Simulation summary

* FrNS3 (R3m): r2SCAN volume per atom 30 Å3/atom
* NbS2Cl2 (C2/m): rVV10 volume per atom 22 Å3/atom [observed: volume 21.90 Å³/atom (diffraction)]
* cristobalite-type AlPO4 (I-4): N12-SX volume per atom 17 Å3/atom [observed: AlPO4 (P3121): volume 12.89 Å³/atom (diffraction)]
* HgTl2SnI4 (C2/m): r2SCAN+SOC volume per atom 40 Å3/atom